DFT results

RuLaGeSi2 in No. 42 was studied in HISS, where its volume equals 18.3 Å³ per atom.
Within GFN1-xTB (tight binding), Sn5Ge4Si in No. 44 is found to have a volume of 28.1 Å³ per atom.
AlInMgO4 in No. 160 was studied in GGA-PBEsol, where its volume equals 11.2 Å³ per atom.
Within DFT-LDA, PtSi2 in Fm-3m is found to have a volume of 15.7 Å³ per atom.
InPdTi in No. 194 was studied in GGA-PBEsol, where its volume equals 16.8 Å³ per atom.
KCuO in I4/mmm was studied in GGA-PBEsol, where its volume equals 19.3 Å³ per atom. In experiments on KCuO (I4/mmm), the volume is 19.82 Å³/atom (diffraction).
MoCrLa2O8 in No. 5 was studied in r²SCAN (remark: doubtful), where its volume equals 13.7 Å³ per atom.
HfTeS4 in No. 12 was studied in HSE06+D3(BJ), where its volume equals 22.2 Å³ per atom.
Within SCAN, VCuAl2 in P4/mmm is found to have a volume of 13.4 Å³ per atom.
Mo3AlV4 in No. 69 was studied in HISS, where its volume equals 14.0 Å³ per atom.
Cd2ZnSe3 in No. 156 (-2% uniaxial strain parallel to [0001]) was studied in GGA-PBEsol, where its volume equals 25.9 Å³ per atom.
Sr2AsBr in No. 166 (under biaxial strain of +1.2% in the (0001) plane) was studied in TPSS, where its volume equals 34.2 Å³ per atom.
Within HSE, Al4Si3GeP4 in No. 8 is found to have a volume of 20.7 Å³ per atom.
Mg3ZnO4 in P-6m2 (at 1.5 GPa) was studied in GGA-PBEsol, where its volume equals 11.0 Å³ per atom.
VSi2 in Cmcm was studied in r²SCAN, where its volume equals 12.9 Å³ per atom. In the lab, VSi2 (P6422) shows a volume of 12.82 Å³/atom (diffraction).
Within r²SCAN, AgAuNi2 in No. 225 is found to have a volume of 13.8 Å³ per atom.